Simulation summary

formula & space group & system & method & remark & result & experimental value \\
\hline
NiCo2FeB2 & Cm, no. 8 & - & PBEsol & - & minimum distance from B to its nearest neighbors 2.085 Å; longest B–X distance (X = first-shell neighbor) 2.135 Å & - \\
Ta2ZrSi2Ge & Cmmm, no. 65 & at 15 GPa & PET-MAD-S 1.6 (machine-learned potential) & - & atomic volume 15.4 Å3/atom & - \\
CdZnGeSiO6 & R3, no. 146 & +2% uniaxial strain along [0001] & r2SCAN & - & avg. transverse strain εT -0.264 % & - \\
BaSnGe3O9 & P-6c2 & - & PBEsol & - & CBM effective mass 0.37 m_e & - \\
InYN2 & P4/mmm, no. 123 & - & PET-OMAD-S (machine-learned potential) & - & compression modulus 162 GPa & - \\
β-Ta & P42/mnm, no. 136 & - & EAM (force field) & - & atomic volume 18.3 Å3/atom & Ta (P-421m): volume = 18.44 Å³/atom (295 K, diffraction) \\
cubic HfPbO3 & Pm-3m, no. 221 & - & HSE06@PBE & - & calculated bandgap energy 3.52 eV & HfPbO3 (perovskite, Pbam): band gap = 3.4 eV (optical measurement) \\
SnVSe4 & P-3m1, no. 164 & - & LDA (VWN) & - & total magnetic moment per atom 0.18 Bohr magnetons per atom & - \\
NbRuPb2O6 & P4/mmm, no. 123 & on the lattice of Ba2RuNbO6 & PBE & doubtful & spin polarisation near the Fermi level -54.60 % & - \\
cubic TiBaO3 & - & +2.4% biaxial strain in the (111) plane & HSE06 & - & calculated minimum direct band gap 2.937 eV & unstrained TiBaO3 (Pm-3m): band gap = 3.41 eV (thermal gap from high-temperature equilibrium conductivity (above 600 C), conductivity minimum vs PO2) \\
RbN2 & I4/mmm, no. 139 & -0.75% biaxial strain in the (100) plane & PET-OMat-S (machine-learned potential) & - & E_strain 0.260 meV per atom; mean in-plane stress σ∥ (positive = tensile) -0.281 GPa & - \\
Mo3W & P4/mmm, no. 123 & - & PBEsol & - & c33 512.5 GPa; c44 117.9 GPa; ν_VRH 0.300; speed of sound (longitudinal, polycrystalline) 6.093 km/s; transverse sound velocity vt of the polycrystalline aggregate 3.259 km/s; θD^el 435.5 K & - \\
Hg2O & Pn-3m, no. 224 & - & PBE & - & atomic volume 24.5 Å3/atom & - \\
Hf3Sr4O10 & I4/mmm, no. 139 & - & PBEsol & doubtful: it includes the strain energy of another functional's geometry & ΔHf -3.39 eV per atom & - \\
In2AlPSb2 & Cm & +0.8% biaxial strain in the (001) plane & optB88-vdW & - & atomic volume 31.0 Å3/atom & - \\
AsP & - & sheet & PBEsol & - & conduction band minimum below the vacuum level 3.97 eV & - \\
GaInAl2TeSe3 & - & sheet, +2% biaxial strain in its plane & PBE0@PBE & doubtful & valence band maximum below the vacuum level 6.58 eV & - \\
WMoSe4 & P-6m2 & +2.4% biaxial strain in the (0001) plane, other dimensions held & rev-vdW-DF2 & - & CBM effective mass 0.75 m_e & - \\
VTi3B4 & Pm, no. 6 & +3% biaxial strain in the (001) plane & PET-MAD-S 1.6 (machine-learned potential) & - & E_strain 22.55 meV per atom; mean in-plane stress σ∥ (positive = tensile) 11.51 GPa & - \\
LiBPbO4 & I-4, no. 82 & - & PBEsol & - & low-frequency dielectric constant 11.2 & - \\
Ca3GeS & Pnma, no. 62 & - & MACE-MPA-0 (machine-learned potential) & - & arithmetic mean of the Voigt and Reuss shear moduli 19.33 GPa; VRH-averaged elastic modulus E 49.85 GPa; relative energy E_rel (reference: Imma structure) -59.69 meV per atom; ν_VRH 0.290; speed of sound (longitudinal, polycrystalline) 4.978 km/s; transverse sound velocity vt of the polycrystalline aggregate 2.709 km/s & - \\
SnGe & P63mc & - & PBEsol & - & ΔHf 0.05 eV per atom & - \\
NiRh2Ru & P3m1, no. 156 & - & r2SCAN & - & average DOS within approximately ±0.2 eV of the Fermi level 1.357 states/eV per atom; mean Fermi velocity ⟨vF⟩ 3.291 10⁵ m/s & - \\
Zr5Hf3N8 & P-6m2, no. 187 & P-6m2 order with 38% unlike pairs & MACE-MPA-0 (machine-learned potential) & - & softest optical mode frequency at q = 0 (negative if unstable) 51.34 cm^-1 & - \\
wurtzite ZnO & - & +2.4% uniaxial strain along [0001] & PBEsol & without LO-TO splitting & ω_max(Γ) 529 cm^-1 & ZnO (P63mc): highest zone-centre phonon = 552 cm⁻¹ (the silent B1 mode, at 10 K, by inelastic neutron scattering, on a single crystal) \\
BiSbSe2Te & - & sheet & revTPSS & - & conduction band minimum below the vacuum level 4.66 eV & - \\
PdRbCsIBr5 & Imm2, no. 44 & +4.5% shear strain between [010] and [100] & r2SCAN & - & ⟨dNN⟩ 2.798 Å; minimum distance from Br to its nearest neighbors 2.495 Å; longest Br–X distance (X = first-shell neighbor) 2.531 Å & - \\
YTlOSe & Pmm2 & +0.8% biaxial strain in the (010) plane & PBEsol & - & CBM effective mass 0.45 m_e & - \\
WMg4SiO8 & P3m1, no. 156 & - & PBEsol & - & ΔHf -2.41 eV per atom & - \\
Na2MnCl4 & Pbam & spins ferromagnetic & PBEsol+U & - & total magnetic moment per atom 0.71 Bohr magnetons per atom & - \\
ZrPCl & P-4m2, no. 115 & at 1 GPa & GW (G0W0@PBE) & - & calculated bandgap energy 1.01 eV & - \\
SnPbO3 & Pm-3m, no. 221 & on the lattice of PbTiO3 & MACE-MPA-0 (machine-learned potential) & - & softest optical mode frequency at q = 0 (negative if unstable) -83.66 cm^-1 & - \\